Computed values

At the optB88-vdW level, ordered Mg₀.₅Hg₀.₂₅Zn₀.₂₅Te in P4̄m2 shows a calculated VBM–CBM gap of 1.16 eV.
At the PBE0 level, ordered Ge₀.₂Si₀.₈ in C2/m shows a calculated VBM–CBM gap of 1.73 eV. Measurements on Ge0.2Si0.8 (alloy, amorphous) find an optical gap of 1.62 eV (film, hydrogenated (a-Si1-xGex:H), glow discharge).
According to SOGGA, Rb₂PtSe₂ in Immm (+3.6% (100) biaxial strain, out-of-plane dimension fixed) has a calculated VBM–CBM gap of 0.90 eV.
According to r²SCAN0, SrHe2TiF6 in Fm-3m (on the lattice of CaHe2TiF6) has a calculated VBM–CBM gap of 8.70 eV.
At the mBEEF level, BaZnO2 in Cmcm shows a calculated VBM–CBM gap of 2.89 eV.
At the r²SCAN+SOC level, Sn2CGe in P63mc (-1.2% biaxial strain in the (10-10) plane) shows a calculated VBM–CBM gap of 0.00 eV.
According to vdW-DF2, Ga2S3 in Fddd has a calculated VBM–CBM gap of 0.73 eV. As measured, Ga2S3 (α, monoclinic, Cc) has an optical gap of 3.44 eV.
According to HSE12s, MgAl₂B₂O₇ in R32 has a calculated VBM–CBM gap of 6.80 eV.
At the SCAN+rVV10 level, Ti₃TaIn₂ in P4/mmm (pressurized to 5 GPa) shows a calculated VBM–CBM gap of 0.00 eV.
At the OFR2 level, CaZnSn in P6₃mc shows a calculated VBM–CBM gap of 0.00 eV.
According to r²SCAN+rVV10, Ca2LaC2 in R-3m (on the lattice of Ca2LaN2) has a calculated VBM–CBM gap of 0.00 eV.
At the r2SCAN level, HfIr₇ in Fm3̄m shows a calculated VBM–CBM gap of 0.00 eV.
According to rVV10, orthorhombic lead(II) oxide has a calculated VBM–CBM gap of 1.84 eV. Measurements on it find a band gap of 2.8 eV (massicot).
According to HSE06, chalcopyrite zinc silicon arsenide (pressurized to 1 GPa) has a calculated VBM–CBM gap of 1.77 eV. When ZnSiAs2 (I-42d) at ambient pressure is measured, the band gap is 1.74 eV.
At the PBEsol level, VSiC₂ in Pmn2₁ (constrained to the WSiC₂ lattice) shows a calculated VBM–CBM gap of 0.00 eV.
According to r²SCANh, ZrSiO4 in F-43m has a calculated VBM–CBM gap of 6.23 eV. In the lab, ZrSiO4 (amorphous) shows a band gap of 6.0 eV.
According to r2SCAN, TiPd₃ in I4/mmm has a calculated VBM–CBM gap of 0.00 eV.
According to HSEsol, NiPtBi₂ in P3̄m1 has a calculated VBM–CBM gap of 0.00 eV.
At the HSE12+SOC level, HfSnSe2Te2 in C2/m (+2% biaxial strain in the (100) plane, other dimensions held) shows a calculated VBM–CBM gap of 0.00 eV.
At the r²SCAN+SOC level, GeBi4STe6 in P-3m1 shows a calculated VBM–CBM gap of 0.00 eV.
According to M08-HX, 2H-molybdenum ditelluride has a calculated VBM–CBM gap of 2.98 eV. In the lab, it shows a band gap of 0.88 eV (2H, 300 K, infrared measurement at ambient conditions).
At the CAM-B3LYP level, LaSF in R-3m shows a calculated VBM–CBM gap of 6.73 eV. When LaSF (P4/nmm) is measured, the band gap is 2.71 eV (powder, diffuse reflectance).
According to vdW-DF3-opt1, Si₃Se₄ in Pbam (remark: doubtful: it relaxed to a cell whose proportions differ from the given one's by over 8%) has a calculated VBM–CBM gap of 0.00 eV.
At the B3LYP level, Ca₂Sn₃O₈ in C2/m shows a calculated VBM–CBM gap of 4.43 eV.
According to HSE06, ordered Hg₀.₄Zn₀.₆Se₀.₈Te₀.₂ in R3m (under biaxial strain of +0.5% in the (0001) plane) has a calculated VBM–CBM gap of 0.66 eV.
At the r2SCAN level, SrAsH in P2₁/m shows a calculated VBM–CBM gap of 0.91 eV.
At the HSE06 level, ordered Zn₀.₂₅Mg₀.₇₅ in P6̄m2 shows a calculated VBM–CBM gap of 0.00 eV.
According to HSE06, W2AgCuAl8 in P312 has a calculated VBM–CBM gap of 0.00 eV.
According to HSEsol, Zr₂Nb₂Zn in I4/mmm has a calculated VBM–CBM gap of 0.00 eV.
According to PBEsol, InGa₅ScSb₇ in R3m (remark: doubtful: the gap is so narrow that the bands may be crossed or inverted) has a calculated VBM–CBM gap of 0.04 eV.
According to M06-SX, ordered Mg₀.₄Cd₀.₄Zn₀.₂Se in Imm2 has a calculated VBM–CBM gap of 2.49 eV.
According to rVV10, SnPtS3Se in P3m1 (remark: doubtful: it relaxed to a cell whose proportions differ from the given one's by over 8%) has a calculated VBM–CBM gap of 0.14 eV.